Calculated properties

DFT-PBEsol predicts that Al2 In1 N6 Sc3 in C2/m (+3% isotropic strain within the (001) plane) has a cell volume per atom of 11.0 Å³/atom.
rev-vdW-DF2 gives ordered W₀.₅Mo₀.₅Te₂ in P6̄m2 (biaxially strained by -2.25% in the (0001) plane, cell otherwise fixed) an effective mass of electrons of 0.40 mₑ.
MACE-MPA-0 (machine-learned potential) predicts that Al3 Ca3 La1 O12 Ta1 in Amm2 has a lowest zone-center optical phonon frequency (negative if imaginary) of -129.5 cm-1.
DFT-PBEsol gives C1 Nd1 Ni3 in Pm3̄m (at a pressure of 6 GPa) an electronic density of states near the Fermi level (within about 0.2 eV) of 1.850 states/eV per atom, a spin polarization ratio near the Fermi energy of 65.05 % and a largest on-site spin moment of 2.880 μB.
PET-OMat-S (machine-learned potential) gives ordered In₀.₈Al₀.₂P₀.₆As₀.₄ in R3m an elastic stiffness constant C44 of 26.76 GPa.
DFT-PBEsol gives O6 Pb2 Ta1 Ti1 in P4/mmm (-0.5% axial strain in the [100] direction) (remark: doubtful) a largest on-site spin moment of 0.333 μB.
DFT-PBE predicts that H6 Li1 Pb1 Ti1 in F4̄3m (biaxially strained by +2% in the (001) plane, cell otherwise fixed) has a mean NN distance of 1.942 Å, a d_min(Li–first shell) of 1.900 Å and a distance from Li to its farthest first-shell neighbor of 1.964 Å.
DFT-PBE predicts that Pb2SnSe3 in P-3m1 (at 3 GPa) has a ΔV/V of -5.497 %.
DFT (LDA) gives B1 magnesium oxide (uniaxially strained by -2.4% along [111], zero transverse strain) a lowest zone-center optical phonon frequency (negative if imaginary) of 435.4 cm-1, a ⟨ε∞⟩ of 3.073, a long-wavelength refractive index n∞ averaged over polarisation directions of 1.753 and an extraordinary minus ordinary refractive index of -0.009. When unstrained MgO (NaCl type, Fm-3m) is measured, the electronic permittivity is 2.95 (infrared reflectivity oscillator fit). When unstrained MgO (fcc, Fm-3m) is measured, the refractive index is 1.736 (at 589 nm).
DFT-PBE gives gallium antimonide in Immm a mass per unit volume of 6.622 g/cm^3, a mean NN distance of 2.884 Å, a lattice constant a of 3.161 Å, a cell length b of 5.268 Å, a c-axis lattice parameter of 5.767 Å and a shortest interatomic distance involving Ga of 2.884 Å. When GaSb (sphalerite, F-43m) is measured, the density is 5.619 g/cm³.
PBE+D3(BJ) predicts that ordered Cd₀.₅Hg₀.₅S₀.₅Te₀.₅ in P3m1 has a cell volume per atom of 30.1 Å³/atom.
DFT (LDA) gives ordered W₀.₅Mo₀.₅S₁.₅Te₀.₅ in P3m1 (sheared by +1.5% between the [11̄00] and [0001] axes) (remark: doubtful) an effective mass of electrons of 0.55 mₑ.
PET-OMAD-S (machine-learned potential) predicts that Ag1 Br6 Cs1 Pb2 in P4/mmm has a lowest zone-center optical phonon frequency (negative if imaginary) of -72.88 cm-1.
DFT (r2SCAN) gives In3 Mg1 in Pm3̄m a formation enthalpy of -0.06 eV per atom.
DFT-PBEsol gives Cd1 F6 Pb1 Rb2 in P4/mmm a formation enthalpy of -2.41 eV per atom.
DFT-PBEsol gives cubic ReO3 in Pm-3m (started as R-3c) (remark: doubtful) an electronic density of states near the Fermi level (within about 0.4 eV) of 0.213 states/eV per atom.
PET-OMat-S (machine-learned potential) gives Al3 P1 Sb2 in Imm2 (at the lattice parameters of Ga₃PSb₂) a shear modulus (VRH average) of 33.09 GPa, an E_VRH of 83.31 GPa, an isotropic Poisson ratio (VRH) of 0.259, a polycrystalline P-wave velocity of 5.250 km s⁻¹, a polycrystalline shear wave velocity of 2.994 km s⁻¹ and a ΘD (elastic) of 331.7 K.
revPBE predicts that a 2D form of bismuth chloride (uniaxially strained in-plane by +1.6%, normal to a shortest lattice vector) has an E_vac − E_CBM of 4.31 eV.
LDA (VWN) gives Co1 Pt2 Ru1 Si4 in Pm (at a pressure of 6 GPa) a net spin moment of 0.00 μB/atom.
PET-OMAD-S (machine-learned potential) gives Si2 V1 Zr1 in Pmn2₁ (sheared by +5.4% between the [001] and [010] axes) a strain energy per atom of 16.42 meV per atom and a shear stress σs of 6.375 GPa.
WC predicts that Cd1 Cl4 Sn1 in C2/m (at the lattice parameters of PbSnCl₄) has an effective mass of electrons of 0.93 mₑ.
DFT (r2SCAN) predicts that Na5 Ni1 O2 S1 in P4/mmm has a net spin moment of 0.11 μB/atom.
DFT-PBEsol predicts that ordered BaZr₀.₅Ti₀.₅O₃ in Fm3̄m (+0.5% axial strain in the [001] direction) has a cell volume per atom of 13.6 Å³/atom.
PW91 gives Ag3 Sn1 in Fm3̄m a cell volume per atom of 19.6 Å³/atom. When Ag3 Sn1 (Pmmn) is measured, the volume is 18.49 Å³/atom (diffraction).